Computed values

With HSE06, we obtain for Br substituting for O (site 1 of 4) in SrAl4O7 in C2/c (1 in 28) a calculated largest eigenvalue gap in the neighborhood of the Fermi level of 4.445 eV and a calculated ε(lowest unoccupied) − ε(highest occupied) of 0.000 eV. In experiments on SrAl4O7 (C2/c), the optical gap is 5.11 eV (powder, doped with 15% Dy3+, combustion synthesis, UV absorption).
Calculations on Al on the Ga site in SrGaSiH in P3m1 (1 in every 9 substituted) with GGA-PBEsol yield a calculated largest eigenvalue gap in the neighborhood of the Fermi level of 0.278 eV and a calculated ε(lowest unoccupied) − ε(highest occupied) of 0.278 eV.
With HSE06, we obtain for HgZn$_{5}$SeTe$_{5}$ in Cm a calculated largest eigenvalue gap in the neighborhood of the Fermi level of 1.439 eV and a calculated ε(lowest unoccupied) − ε(highest occupied) of 1.439 eV.
With r²SCAN, we obtain for SrSnO3 in Cmcm a calculated largest eigenvalue gap in the neighborhood of the Fermi level of 3.137 eV and a calculated ε(lowest unoccupied) − ε(highest occupied) of 3.137 eV. Experimentally, SrSnO3 (Pnma) has a band gap of 4.1 eV.